Computed values

ordered Ge0.2Si0.8C (C2, no. 5), Sn_Ge, substituted fraction x = 1/4 | GFN1-xTB (tight binding) | calculated largest spacing between adjacent energy levels near the Fermi level: 0.567 eV | calculated electronic gap between occupied and empty levels: 0.567 eV
ordered Ta0.5Nb0.5As (Imm2, no. 44), V_As^× (next to 2 Nb and 4 Ta), -2.4% biaxial strain in the (001) plane ({001} in the parent tetragonal cell), 36-atom supercell | HSE06 | calculated electronic gap between occupied and empty levels: 0.000 eV
Ta2Ti3NbW8Cr2 (Pm, no. 6) | PET-OMat-S (machine-learned potential) | average volume per atom: 16 Å³ per atom
(110)-oriented Mn3Co surface (P4/mmm, no. 123), thickness t = 3.9 Å | HSE06 | calculated band gap: 0.0 eV
TiMnSb (Pnma, no. 62) | PBEsol | magnetization M: 0.7 μB/atom
o-silicon diphosphide (Pnma, no. 62), ultrathin sheet, 3-layer slab | r2SCAN+rVV10 | conduction band minimum below the vacuum level: 4.3 eV
(0001)-oriented Rh4NiSi2 surface (R-3m, no. 166), thickness t = 13.1 Å | PBEsol+DMFT | largest screened d-shell local moment in the paramagnetic phase: 0.419 Bohr magnetons | max. instantaneous d moment: 1.194 Bohr magnetons | QP mass enhancement: 1.578
Si6Ge5S (Pm, no. 6), middle pair | LDA (remark: doubtful: it includes the strain energy of another functional's geometry) | pair interaction energy (negative = attractive): -0.135 eV
rhombohedral elemental bismuth, Co_Bi, substituted fraction x = 1/32 | r2SCAN (remark: doubtful) | mean density of states in a window of roughly ±0.4 eV centred on EF: 0.284 states/eV per atom
VNi2Ga (P63/mmc, no. 194), v_Ga^×, periodic cell with 32 atoms | r2SCAN | mean radial shift ⟨Δr⟩ of the defect's first neighbours (negative if inward): -0.103 angstrom | greatest distance moved by any host atom: 0.105 angstrom
WMo2S4Te2 (Cm), sheet, 1 layer | r2SCAN+D3(BJ) | CBM effective mass: 0.48 m₀
In2Al2AsSb3 (P-4m2, no. 115) | HSE06 | calculated largest spacing between adjacent energy levels near the Fermi level: 0.815 eV | calculated electronic gap between occupied and empty levels: 0.815 eV
(110)-oriented cubic boron monoarsenide surface (F-43m, no. 216), thickness t = 16.9 Å | LDA | conduction band minimum below the vacuum level: 5.1 eV
AlGeS3 (P-31m) | PET-MAD-S 1.6+D3(BJ) (machine-learned potential) | E_f: -0.8 eV atom⁻¹
(010)-oriented ScZr2Bi surface (Cmcm, no. 63), thickness t = 10.4 Å | PBEsol | E_surf: 0.8 J m⁻²
CaMgSc4O8 (R3m, no. 160), Ti_Sc (4-fold site), substituted fraction x = 1/16 | r2SCAN | unit cell dimension a: 6.255 angstrom | lattice parameter c: 15.52 angstrom | ⟨d⟩ from the doped site to its 4 NNs: 1.961 angstrom | relative change in mean atomic volume: -0.429 %
NbAu2 (P6/mmm), Al substituting for Nb, 1 in 9 | r2SCAN (remark: doubtful) | ΔE_sub: 0.7 eV
PbClI (P4/nmm) | r2SCAN | calculated band gap: 3.0 eV
TiRh3 (Pm-3m), Bi substituting for Ti, 1 in 8 | r2SCAN+SOC (remark: doubtful) | ΔE_sub: 3.1 eV
(10-10)-oriented Nb2Co3Al surface (P63/mmc, no. 194), thickness t = 8.4 Å | HSE06 | WF: 4.3 eV
Ni4Cu3 (I4/mmm, no. 139) | PBEsol | second-order elastic constant C13: 170.1 GPa | second-order elastic constant C33: 256.4 GPa | second-order elastic constant C44: 119.9 GPa | largest atomic spin magnetic moment: 0.466 Bohr magnetons | isotropic Poisson ratio (VRH): 0.321 | longitudinal wave velocity of the polycrystalline aggregate: 5.745 km s⁻¹
(10-10)-oriented LiTl2TiCl6 surface (P-3m1, no. 164), thickness t = 11.9 Å | HSE06 | ionization energy: 5.9 eV
palladium(II) oxide chloride (I41/amd, no. 141), V_Cl^×, periodic cell with 30 atoms | PBEsol (remark: doubtful: the moment doesn't fit the electron count, so bands are partly filled on this k-mesh) | net magnetic moment of the simulation cell (spin only): 0.555 Bohr magnetons | largest atomic spin magnetic moment: 0.104 Bohr magnetons
C-type yttrium sesquioxide, H_O, substituted fraction x = 1/24 | RS-DDH | calculated largest spacing between adjacent energy levels near the Fermi level: 4.197 eV | calculated electronic gap between occupied and empty levels: 2.201 eV | net magnetic moment of the simulation cell (spin only): 1 Bohr magnetons | largest atomic spin magnetic moment: 0.054 Bohr magnetons [observed: undoped Y2O3 (Ia-3): band gap 5.6 eV (approximate)]
(100)-oriented Pb3SeTe2 surface (P4/nmm, no. 129), thickness t = 11.3 Å | SCAN+rVV10 | calculated Eg^dir: 0.866 eV
chalcopyrite AgInS2 (I-42d), Pb substituting for In, 1 in 8 | LDA (remark: doubtful: it includes the strain energy of another functional's geometry) | ΔE_sub: 1.4 eV
MgTl2Cl4 (C2/m), O substituting for Cl (2-fold site), 5% O | OFR2 | net magnetic moment of the simulation cell (spin only): 1.001 Bohr magnetons | largest atomic spin magnetic moment: 0.285 Bohr magnetons
Ba2CuZn7 (P-4m2, no. 115) | r2SCAN+SOC | mean density of states in a window of roughly ±0.4 eV centred on EF: 0.550 states/eV per atom
(11-20)-oriented Y4PtZn2Al surface (R-3m, no. 166), thickness t = 7.5 Å | r2SCAN | mean density of states in a window of roughly ±0.2 eV centred on EF: 0.694 states/eV per atom
Hf4Ti3CN6 (R3m, no. 160) | r2SCAN+SOC (remark: doubtful: it includes the strain energy of another functional's geometry) | E_f: -1.8 eV atom⁻¹
(001)-oriented NpS2 surface (P4/nmm, no. 129), thickness t = 7.5 Å | HSE06 | mean density of states in a window of roughly ±0.2 eV centred on EF: 0.330 states/eV per atom | DOS spin polarization near EF: 59.35 % | largest atomic spin magnetic moment: 3.522 Bohr magnetons
K2AgSb (Cmcm, no. 63) | PBEsol | average volume per atom: 33 Å³ per atom [observed: K2AgSb (C2221): volume 33.97 Å³/atom (diffraction)]